{"formula": "hcp ruthenium", "sg": "P6₃/mmc, No. 194", "case": "(101̄0) in-plane biaxial strain of +2.25%", "xc": "r²SCAN", "calculated energy gap [eV]": 0.00, "experiment": "unstrained Ru (P63/mmc): band gap 0 eV (a metal, no gap)"}
{"formula": "tetragonal ordered Hf₀.₂₅Zr₀.₇₅O₂", "sg": "P4̄m2, No. 115", "case": "(100) in-plane biaxial strain of +1.5%", "xc": "AM05", "calculated energy gap [eV]": 4.01}
{"formula": "trigonal ordered Mg₀.₅Zn₀.₅O", "sg": "P3m1, No. 156", "xc": "HSE06@PBE", "calculated energy gap [eV]": 3.40, "experiment": "Mg0.5Zn0.5O (alloy): band gap 4.5 eV (film, metastable solid solution)"}
{"formula": "trigonal ScBN₂", "sg": "P3m1, No. 156", "xc": "TASK", "calculated energy gap [eV]": 3.02}
{"formula": "cubic CsCdCl3", "sg": "Pm-3m", "xc": "r2SCAN+rVV10", "calculated energy gap [eV]": 2.48, "experiment": "CsCdCl3 (P63/mmc): optical gap 4.75 eV (optical absorption)"}
{"formula": "Al4Se3S", "sg": "P3m1", "case": "+2.4% biaxial strain in the (0001) plane", "xc": "HSE06", "calculated energy gap [eV]": 1.69}
{"formula": "rhombohedral InGaO₃", "sg": "R3c, No. 161", "case": "(112̄0) in-plane biaxial strain of -0.8%", "xc": "HSE06@PBE", "calculated energy gap [eV]": 3.36, "experiment": "unstrained InGaO3 (β-Ga2O3 type, C2/m): band gap 3.3 eV (approximate)"}
{"formula": "Na6PBi", "sg": "P-6m2", "case": "+2.25% biaxial strain in the (0001) plane", "xc": "r²SCAN", "calculated energy gap [eV]": 0.35}